## Ni9GaAl2 (No. 123)
LDA results
largest spin moment on one atom: 0.112 μB

## Zr2VWS8, 2D sheet
LDA results
remark: not the ground state
density of states within about 0.2 eV of the Fermi level: 0.602 states/eV per atom

## Co2Pt2PdNi (No. 12), under an applied pressure of 3 GPa
GGA-PBE results
lattice constant a: 8.241 Å
lattice constant b: 3.797 Å
lattice constant c: 5.276 Å
density: 14.13 g/cm³
mean distance to the nearest neighbour: 2.619 Å
shortest distance from Ni to its first shell of neighbours: 2.636 Å

## MoRuGe2 (P21)
LDA results
energy of formation: -0.19 eV per atom

## GaAl3P2Sb2 (No. 115), (001) plane strained biaxially by +3%, remaining dimensions unchanged
GGA-PBE results
mean distance to the nearest neighbour: 2.564 Å
shortest distance from Al to its first shell of neighbours: 2.489 Å
longest distance from Al to its first shell of neighbours: 2.690 Å

## GaTaS2Se2 (P2/m)
PBE+D3(BJ) results
energy of formation: -0.68 eV per atom

## NbW (No. 65), uniaxial strain ∥ [010]: +1.5%, transverse dimensions constant
GGA-PBEsol results
density of states within about 0.2 eV of the Fermi level: 0.634 states/eV per atom
mean Fermi velocity: 7.427 10⁵ m/s
energy relative to the unstrained cell: 3.505 meV/atom
uniaxial stress, positive in tension: 4.858 GPa

## CsTlI3 (No. 221)
GGA-PBEsol results
density of states within about 0.2 eV of the Fermi level: 0.264 states/eV per atom

## Ca2Cl3Br (P-6m2)
GGA-PBEsol results
bulk modulus: 27 GPa

## Ba10InAl10Bi (Pmm2), +2.4% biaxial strain in the (001) plane, other dimensions held
GGA-PBE results
density of states within about 0.4 eV of the Fermi level: 0.536 states/eV per atom

## V4Fe4CO (No. 47)
GGA-PBEsol results
remark: doubtful
volume: 11.0 Å³ per atom

## Mn3RuGe4 (No. 146), under an applied pressure of 4 GPa
optB86b-vdW results
net moment: 0.84 μB per atom

## SrNi2O4 (No. 62)
PBE+U results
net moment: 0.29 μB per atom

## Sr2TiPbO6 (Fm-3m)
revPBE results
mean electron mass: 0.38 electron masses

## CuGaS2 (P63/mmc)
LDA results
bulk modulus: 83 GPa
measured: CuGaS2 (I-42d): bulk modulus 97 GPa

## berndtite (stannic sulfide) (No. 164), (0001) plane strained biaxially by +1.6%, remaining dimensions unchanged
PBE+D3(BJ) results
lowest optical phonon at the zone centre (negative if imaginary): 193.5 cm⁻¹
mean electronic relative permittivity: 8.092
long-wavelength refractive index (mean over directions): 2.845
measured: unstrained SnS2 (P-3m1): electronic permittivity 5.7 (along c), refractive index 2.16 (along c)

## Li5AgCl6 (No. 164), under uniaxial strain of -3% in the [1-100] direction
GGA-PBEsol results
energy relative to the unstrained cell: 2.454 meV/atom
uniaxial stress, positive in tension: -1.540 GPa

## ordered W0.5Mo0.5N (No. 156), under uniaxial strain of +2.4% in the [11-20] direction
GGA-PBE results
calculated band gap: 0.00 eV

## LuF3 (lutetium(III) fluoride) (No. 164), under an applied pressure of 12 GPa
r2SCAN+D4 results
volume: 12.0 Å³ per atom

## ordered Mg0.5Hg0.5Te (No. 156)
GGA-PBE results
remark: doubtful: the gap is so narrow that the bands may be inverted
mean electron mass: 0.04 electron masses

## ordered Mg0.5Zn0.5O (No. 166)
rigid-ion Morse (force field) results
remark: without LO-TO splitting
top optical phonon: 706 cm⁻¹

## SnTiI8 (P2)
GGA-PBE results
remark: doubtful
mean electron mass: 1.29 electron masses

## CaFeSi2O6 (No. 15), under uniaxial strain of -2.25% in the [001] direction
WC results
net moment: 0.40 μB per atom

## CdZnO2 (P3m1)
LDA results
lowest optical phonon at the zone centre (negative if imaginary): 60.94 cm⁻¹

## AlB2Sb3 (No. 187)
LDA results
remark: doubtful: it includes the strain energy of another functional's geometry
energy of formation: 0.57 eV per atom

## Ti3Co2Si3 (No. 193)
GGA-PBE results
largest spin moment on one atom: 0.000 μB

## B2 CoAl (Pm-3m)
EAM (force field) results
bulk modulus: 131 GPa
measured: bulk modulus 162 GPa (CsCl type)

## B4Al4NP7 (Cm)
WC results
calculated band gap: 0.00 eV

## Zn5S3Se2 (R3m), at 2 GPa
PBEsol+D3(BJ) results
mean electron mass: 0.16 electron masses

## Ga2Al3P2As3 (No. 8), (001) plane strained biaxially by +3.6%, remaining dimensions unchanged
GGA-PBE results
mean distance to the nearest neighbour: 2.473 Å
shortest distance from P to its first shell of neighbours: 2.441 Å
longest distance from P to its first shell of neighbours: 2.474 Å

## ZrSn3S8 (No. 166)
HSE03 results
calculated band gap: 1.30 eV

## VMoSi4 (No. 12)
SevenNet-0 (machine-learned potential) results
volume: 13.3 Å³ per atom